Computed values

Compound	Space group	Case	Method	Remark	Result	experimental value
FeCr3C4	Pmmm	-	r2SCAN	-	average DOS within approximately ±0.2 eV of the Fermi level 0.459 states/eV per atom; spin polarisation in the vicinity of the Fermi level 3.20 %; highest spin moment of any atom 2.177 μ_B	-
CaV2As2	P-3m1	-	LDA	-	average DOS within approximately ±0.2 eV of the Fermi level 0.454 states/eV per atom	-
Ti2Nb3N5	P-6m2, No. 187	-	PBEsol	-	average DOS within approximately ±0.2 eV of the Fermi level 0.484 states/eV per atom	-
Ga2B3N4As	R3m, No. 160	+2.4% biaxial strain in the (0001) plane, other dimensions held	PBE+D3(BJ)	-	average DOS within approximately ±0.2 eV of the Fermi level 0.127 states/eV per atom; strain energy per atom 16.21 meV per atom; mean in-plane stress σ∥ (positive = tensile) 10.76 GPa	-
PbLaNi2S6	Fm-3m	-	PBE	-	average DOS within approximately ±0.2 eV of the Fermi level 0.695 states/eV per atom; GH 13.12 GPa; Hill-averaged Young's modulus 37.49 GPa; elastic constant C11 110.6 GPa; elastic constant C12 76.02 GPa; elastic constant C44 10.90 GPa	-
ordered Ta0.5Nb0.5C	P-6m2, No. 187	on the lattice of TaNbN2	vdW-DF2	-	average DOS within approximately ±0.2 eV of the Fermi level 0.771 states/eV per atom	-
ordered Co2Hf0.5Zr0.5Si2	C2/m, No. 12	+1% uniaxial strain along [100]	PBEsol	-	average DOS within approximately ±0.2 eV of the Fermi level 0.514 states/eV per atom; strain energy per atom 1.099 meV per atom; uniaxial stress (tension positive) 2.839 GPa	-
antiperovskite Fe2Ni2N	P4/mmm, No. 123	+1.2% biaxial strain in the (001) plane	PBEsol	-	average DOS within approximately ±0.2 eV of the Fermi level 0.917 states/eV per atom; spin polarisation in the vicinity of the Fermi level -64.52 %; highest spin moment of any atom 3.077 μ_B	-
B1 gadolinium mononitride	-	-	PBE	-	average DOS within approximately ±0.2 eV of the Fermi level 0.046 states/eV per atom; spin polarisation in the vicinity of the Fermi level 84.80 %; highest spin moment of any atom 7.124 μ_B	GdN (Fm-3m): ordered moment = 7 μB (film, 79.4 nm, for Gd, SQUID saturation magnetisation)
ordered Ca0.75Sr0.25	Pm-3m, No. 221	-	PBEsol	doubtful	average DOS within approximately ±0.2 eV of the Fermi level 1.245 states/eV per atom; mean Fermi velocity ⟨vF⟩ 3.004 10⁵ m/s	-
Ti3CN2	Immm	+2.4% biaxial strain in the (010) plane, other dimensions held	WC	-	average DOS within approximately ±0.2 eV of the Fermi level 0.380 states/eV per atom	-
ordered AuIn0.5Al1.5	Fmm2, No. 42	-	PBEsol	-	average DOS within approximately ±0.2 eV of the Fermi level 0.354 states/eV per atom	-
rutile iridium dioxide	-	+1% uniaxial strain along [001]	r2SCAN	-	average DOS within approximately ±0.2 eV of the Fermi level 0.473 states/eV per atom; strain energy per atom 1.764 meV per atom; uniaxial stress (tension positive) 5.340 GPa	-
EuAg5	P6/mmm	+1% biaxial strain in the (0001) plane	PBE	doubtful	average DOS within approximately ±0.2 eV of the Fermi level 0.878 states/eV per atom; spin polarisation in the vicinity of the Fermi level 53.24 %	-
ordered Ta0.5Nb1.5CN	R-3m, No. 166	-	PBE	-	average DOS within approximately ±0.2 eV of the Fermi level 0.411 states/eV per atom	-
V4CN3	Cmmm, No. 65	-	PBEsol	-	average DOS within approximately ±0.2 eV of the Fermi level 0.716 states/eV per atom	-